Computed values

Compound	Symmetry	System	Method	Result	observed
BaSrHfZrO6	I-4, No. 82	-	DFT-PBE	density 6.769 g/cm³; mean distance to the nearest neighbour 2.222 Å; lattice constant a 5.870 Å; lattice constant c 8.411 Å; mean distance from Hf to its 6 nearest neighbours 2.094 Å; mean distance from Zr to its 6 nearest neighbours 2.114 Å	-
AgAlO2	P63/mmc	-	DFT-PBEsol	volume 11.0 Å³ per atom	volume 11.09 Å³/atom (diffraction)
β-Si3N4	P6_3/m, No. 176	-	DFT-PBE	mean electronic relative permittivity 4.281; long-wavelength refractive index (mean over directions) 2.069; birefringence (extraordinary less ordinary index) 0.020	electronic permittivity 4, refractive index 2.05 (β, at 589 nm, least principal value)
γ-CsPbI3	Pnma, No. 62	-	DFT-PBE	volume 48.5 Å³ per atom	volume 44.51 Å³/atom (295 K, diffraction)
hcp Ir	P63/mmc	(10-10) surface, 7.1 Å film	DFT-PBE	work function 5.40 eV	Ir (phase not stated): work function 5.4 eV (Richardson work function, thermionic emission)
Al4N3P	P3m1	neutral Li interstitial, 32-atom cell	DFT-PBEsol	density of states within about 0.4 eV of the Fermi level 0.119 states/eV per atom	-
GeSi2	C2/m, No. 12	neutral hydrogen interstitial defect (H_i), 36-atom host supercell	DFT-PBE	largest shift of a host atom 0.438 Å	-
layered hexagonal AlN (11-20)	-	13.2 Å thin film	DFT-PBEsol	electron affinity 2.58 eV	AlN (phase not stated): electron affinity 1.9 eV (clean surface, approximate)
Ta3Nb2C5 (010)	Immm, No. 71	8.9 Å thin film	DFT-PBEsol	density of states within about 0.2 eV of the Fermi level 0.320 states/eV per atom	-
FeB (001)	Pnma, No. 62	4.0 Å thin film	MS2	net moment 1.03 μB per atom	-
Sn2GeSi	Cm, No. 8	-	DFT-PBE	energy of mixing from Ge3Si and Sn3Si in the R3m structure 7.849 meV/atom	-
BSb	-	silicon substitutional on boron (Si_B) in a sheet, 1 out of 16	DFT-PBEsol	net spin moment of the cell 1 μB; largest spin moment on one atom 0.109 μB	-